PBE predicts that Sc2Mn2N3Cl3 (space group P-6m2) has a total magnetic moment per atom of 0.7 Bohr magnetons per atom.
HSE06 gives a sheet of Si3H (+2% biaxial strain in its plane) a calculated electronic band gap of 1.5 eV.
PBE+D3(BJ) predicts that sulphotsumoite (Bi₃Te₂S) (-2.4% (0001) biaxial strain) has a relative change in the (0001) interplanar spacing of 2.885 %.
Stillinger-Weber (force field) predicts that wurtzite cadmium selenide has a cell volume per atom of 28 Å³/atom. Measurements on it find a volume of 28.05 Å³/atom (diffraction).
PBE gives CO2 (space group P6222) a density of 2.965 g/cm3, an average nearest-neighbor distance of 1.395 Å, a lattice parameter along the a axis of 4.283 Å, a c of 4.655 Å and a minimum distance from C to any other atom of 1.395 Å. Experiment gives CO2 (solid, Pa-3) a density of 1.627 g/cm³ (143 K).
r2SCAN predicts that IrPt₃Al₆ (space group P3m1, trigonal) has a mean density of states in a window of roughly ±0.2 eV centred on E_F of 0.242 states/eV per atom.
PBEsol predicts that WRe₃ (space group P4/mmm, tetragonal) has a cell volume per atom of 15 Å³/atom.
rVV10 predicts that BiSbSe3 (space group R3m) (+0.5% biaxial strain in the (0001) plane) has a cell volume per atom of 29 Å³/atom.
PET-OMat-S (machine-learned potential) predicts that GeSn5N8 (space group I-4) has a frequency of the lowest Γ-point optical mode (negative values denote imaginary frequencies) of 79.41 cm-1.
MACE-MPA-0 (machine-learned potential) gives AgInBr₂ (space group P3̄m1, trigonal) (+4.5% (0001) biaxial strain) an E(ε) − E(0) of 8.406 meV per atom and an average of the two in-plane principal stresses (tension taken as positive) of 0.907 GPa.
LDA predicts that rhombohedral bismuth(III) selenide has a cell volume per atom of 28 Å³/atom. As measured, Bi2Se3 (R-3m) has a volume of 28.38 Å³/atom (diffraction).
PET-OMat-S (machine-learned potential) predicts that orthorhombic nickel germanide (space group Pnma, orthorhombic) has a heat of formation of -0.3 eV per atom.
PBE gives GeSb₂Te₄ (GST124) (space group I4̄m2, tetragonal) a heat of formation of 0.0 eV per atom. In the lab, GeSb2Te4 (layered tetradymite-like, R-3m) shows a formation enthalpy of -79.14 kJ/mol (298 K, silver-saturated, extrapolated from 455-505 K, EMF of galvanic cells).
r2SCAN predicts that ordered Cd₀.₈Zn₀.₂S₀.₆Se₀.₄ (space group R3m, rhombohedral) (+1.6% (0001) biaxial strain) has a lattice parameter along the a axis of 4.217 Å, a c of 50.75 Å, a density of 4.903 g/cm3, an average nearest-neighbor distance of 2.538 Å, a minimum first-shell coordination distance d_min of Se of 2.446 Å and a longest Se–X distance (X = first-shell neighbor) of 2.645 Å.
WC gives Hf₆BSnSi (space group P6̄, hexagonal) a mean density of states in a window of roughly ±0.2 eV centred on E_F of 0.512 states/eV per atom.
AM05 gives PbCdSeTe (space group R3m, rhombohedral) (uniaxial [0001] strain of +1.6%, laterally clamped) an E(ε) − E(0) of 1.528 meV per atom and a σ (uniaxial, tension positive) of 1.136 GPa.
HSE06 gives MnSe (manganese selenide) (space group R3̄m, rhombohedral) (-1% (0001) biaxial strain) a maximum site-projected spin moment of 4.441 μ_B.
rev-vdW-DF2 gives GeF₂ (germanium difluoride) (space group P2₁2₁2₁, orthorhombic) (uniaxial [001] strain of +4.5%, laterally clamped) an average nearest-neighbor distance of 1.900 Å, a minimum first-shell coordination distance d_min of F of 1.891 Å and a longest F–X distance (X = first-shell neighbor) of 1.918 Å.
PET-OMat-S (machine-learned potential) predicts that LiAgSnSb₂ (space group P4̄m2, tetragonal) has a Voigt–Reuss–Hill shear modulus of 12.84 GPa, a polycrystalline Young's modulus (Hill) of 34.62 GPa, a single-crystal elastic constant C11 of 59.85 GPa, a single-crystal elastic constant C12 of 34.77 GPa, a single-crystal elastic constant C13 of 30.83 GPa and a single-crystal elastic constant C33 of 39.78 GPa.
MACE-MPA-0 (machine-learned potential) gives cubic barium zirconate (Amm2 symmetry before relaxation) a cell volume per atom of 15 Å³/atom. Measurements on it find a volume of 14.73 Å³/atom (diffraction).
PET-OMat-S (machine-learned potential) predicts that Hf₃WO₈ (space group Amm2, orthorhombic) has a Voigt–Reuss–Hill shear modulus of 101.5 GPa, a polycrystalline Young's modulus (Hill) of 256.2 GPa, a ν_VRH of 0.263, a v_L (polycrystal) of 5.441 km s⁻¹, a transverse sound velocity v_t of the polycrystalline aggregate of 3.087 km s⁻¹ and a Debye temperature Θ_D from the average sound velocity of 459.3 K.
r²SCAN+D3(BJ) predicts that W₂MoReS₈ (space group P6̄m2, hexagonal) has a cell volume per atom of 18 Å³/atom.
HSE06@PBE gives ordered Hf₀.₅Zr₀.₅O₂ (space group Pc, monoclinic) a calculated direct band gap of 6.197 eV.
PBEsol predicts that IrMoO₅ (space group Amm2, orthorhombic) (-0.8% (001) biaxial strain) (remark: doubtful) has an E(ε) − E(0) of 3.342 meV per atom.